CaMo2O5 [Pmmn, #59], keeping the CaV2O5 lattice
functional: PET-OMat-S (machine-learned potential)
lowest optical phonon frequency at Γ (imaginary shown as negative): 47.08 cm-1

Hf4PdAl [I422, #97]
functional: PBEsol
density: 12.14 g/cm³
average nearest-neighbour interatomic distance: 2.752 Å
lattice parameter along the a axis: 6.754 Å
c-axis lattice parameter: 5.079 Å
Pd-site bond length averaged over the 2 nearest neighbours: 2.540 Å

MgHN [Ama2, #40]
functional: r2SCAN
formation energy per atom: -0.8 eV/atom

Ca4YScS6 [C2/m, #12]
functional: MACE-MPA-0 (machine-learned potential)
formation energy per atom: -2.0 eV/atom

CaPbSn2Te4 [P2/m, #10]
functional: evGW0@r2SCAN
computed VBM–CBM gap: 0.8 eV

rhombohedral Sb2Te3 [R-3m], +3.6% shear strain between [11-20] and [0001]
functional: rVV10
computed VBM–CBM gap: 0.0 eV
measured: unstrained Sb2Te3 (rhombohedral, R-3m): band gap = 0.3 eV

BiGaSeO6 [P312, #149]
functional: HLE17
electron band mass: 0.92 m0

orthorhombic AgAlO2, biaxially strained by -2.4% in the (001) plane
functional: PBEsol
lowest optical phonon frequency at Γ (imaginary shown as negative): 51.34 cm-1

Al6P3As2Sb [P3m1, #156]
functional: PET-MAD-S 1.6 (machine-learned potential)
Hill shear modulus: 39.51 GPa
Hill-averaged Young's modulus: 99.92 GPa
stiffness matrix element C11: 125.3 GPa
stiffness matrix element C12: 48.49 GPa
stiffness matrix element C13: 33.85 GPa
stiffness matrix element C33: 153.6 GPa

Ba2LaNbO6 [C2/m, #12], uniaxial strain ε = +2% along [100]
functional: HSE06
computed smallest direct gap: 4.670 eV
E(ε) − E(0): 3.072 meV atom⁻¹
uniaxial tensile stress (negative in compression): 3.025 GPa

CsErS2 [R-3m, #166], biaxially strained by +2.4% in the (0001) plane
functional: PET-OMat-S (machine-learned potential)
E(ε) − E(0): 8.907 meV atom⁻¹
mean in-plane stress (negative in compression): 2.001 GPa

Mg3Hf2TiIr3Al3 [Imm2, #44]
functional: QSGW
computed VBM–CBM gap: 1.6 eV

Sc4SeS5 [Pm, #6]
functional: HSE06
computed VBM–CBM gap: 2.3 eV

ZnHg3Se2STe [Pm]
functional: PBEsol
shear sound speed (polycrystalline): 1.454 km s⁻¹
Debye temperature derived from elastic moduli: 161.5 K

HfZrCl4 [Pm, #6]
functional: r2SCAN+D3(BJ)
atomic volume: 21 Å3/atom

Co2PtNiAlSi [I2_12_12_1, #24]
functional: SG4
mean density of states in a window of roughly ±0.4 eV centred on E_F: 0.996 states/eV per atom

ε-FeSi
functional: r2SCAN
lattice parameter along the a axis: 4.405 Å
density: 6.524 g/cm³
average nearest-neighbour interatomic distance: 2.257 Å
minimum first-shell distance around Fe: 2.257 Å
maximum distance from Fe to its first-shell neighbors: 2.701 Å
measured: a = 4.486 Å (B20 cubic chiral, single crystal, 300 K, single-crystal X-ray diffraction), density = 6.1 g/cm³

SnPb2ZnSeTe3 [Pm, #6]
functional: r2SCAN+rVV10
remark: doubtful: it includes the strain energy of another functional's geometry
mixing energy relative to Pb3ZnSeTe3 and Sn3ZnSeTe3 in the Amm2 structure: -1.204 meV atom⁻¹

GaBNAs [Pmc2_1, #26]
functional: HSE12
atomic volume: 13 Å3/atom

CsLiCd3O4 [Cm, #8]
functional: r2SCAN
formation energy per atom: -1.4 eV/atom

TiIr4Al5 [P4/mmm]
functional: MACE-MPA-0 (machine-learned potential)
atomic volume: 14 Å3/atom

Rb2PtSe2 [Immm], +3.6% biaxial strain in the (100) plane, other dimensions held
functional: PBEsol
computed VBM–CBM gap: 0.9 eV

Hf2CoP [Amm2, #38]
functional: vdW-DF-cx
atomic volume: 16 Å3/atom

Ti2Ir [I4/mmm, #139]
functional: MACE-MPA-0 (machine-learned potential)
stiffness matrix element C44: 99.27 GPa
Poisson's ratio (Voigt–Reuss–Hill average): 0.328
longitudinal wave velocity of the polycrystalline aggregate: 5.654 km s⁻¹
shear sound speed (polycrystalline): 2.861 km s⁻¹
Debye temperature derived from elastic moduli: 384.6 K